DFT results

Compound, Symmetry, experimental value, Method, Volume [Å3/atom]
tetragonal CsPbSn, "I-42m, tetragonal", -, r²SCAN, 48.4
tetragonal MnNiZn2Ge2, "P-4m2, tetragonal", -, r²SCAN, 14.6
tetragonal OsNbO4, "I4_1/a, tetragonal", -, r²SCAN, 11.2
orthorhombic Hf3MoN6, "Pna2_1, orthorhombic", -, r²SCAN, 13.0
cubic MgNi3C, "Pm-3m, cubic", -, r²SCAN, 10.8
orthorhombic BiSc2F3, "Cmcm, orthorhombic", -, r2SCAN+rVV10, 19.1
monoclinic ZnInHfN3, "P2_1, monoclinic", -, r²SCAN, 14.1
3R-copper indium oxide, -, volume 13.60 Å³/atom (diffraction), r²SCAN, 13.7